Compound	Space group	Case	Method	Remark	Highest zone-center phonon frequency [cm⁻¹]	experiment
trigonal LiTe2Ti	P-3m1, trigonal	-	MACE-MPA-0 (machine-learned potential)	without LO-TO splitting	284	-
tetragonal B2NP	P-4m2, tetragonal	+1% biaxial strain in the (001) plane	DFT (r2SCAN)	without LO-TO splitting	910	-
orthorhombic AuCsHgTe2	Cmme, orthorhombic	-	SevenNet-0 (machine-learned potential)	without LO-TO splitting	168	-
rhombohedral AlB3GaN5	R3m, rhombohedral	at 10 GPa	DFT-PBEsol	without LO-TO splitting	1251	-
triclinic AlB2GaIn2N6	P1, triclinic	at 3 GPa	DFT-PBEsol	without LO-TO splitting	1289	-
hexagonal FrScTe2	P63/mmc, hexagonal	-	DFT (r2SCAN)	without LO-TO splitting	240	-
rhombohedral Cu4W	R-3m, rhombohedral	-	DFT-PBEsol	without LO-TO splitting	254	-
rhombohedral MgO3Si	R32, rhombohedral	-	DFT (LDA)	without LO-TO splitting	833	MgO3Si (R-3): highest zone-centre phonon 802 cm⁻¹ (powder, 293 K, Raman spectroscopy)